C$_{12}$H$_{20}$N$_2$O$_2$S (space group P2$_1$) by HSE06 → computed bandgap 5.4 eV
Ca2Co3Ga9 (space group C2/c) by r2SCAN → computed bandgap 0.0 eV
C16H8Br2N2 (space group Cc) by r2SCAN+rVV10 → computed bandgap 2.3 eV
bismuth disulfide (space group C2/m) by HSE06 → computed bandgap 1.7 eV [expt.: optical gap 1.1 eV (at an unstated temperature, by UV-Vis-NIR spectroscopy)]
Y$_4$N$_2$SeS$_2$ (space group C2/m) by HSE06 → computed bandgap 2.3 eV
Sc$_2$In$_3$PuTe$_6$ (space group C2/m) by HSE06 → computed bandgap 0.3 eV
Na2Ge2S5 (space group Cmcm) by r2SCAN → computed bandgap 3.1 eV
NaNb6O15F (space group Amm2) by HSE06 → computed bandgap 3.0 eV
Ca$_2$Zn$_2$Sn (space group Immm) by r2SCAN → computed bandgap 0.0 eV
Na$_2$PdIrF$_8$ (space group P$\bar{1}$) by HSE06 → computed bandgap 2.2 eV
Y8SiSe3S4 (space group R-3m) by HSE06 → computed bandgap 0.0 eV
K$_2$BiAuCl$_6$ (space group P1) by HSE06 → computed bandgap 4.2 eV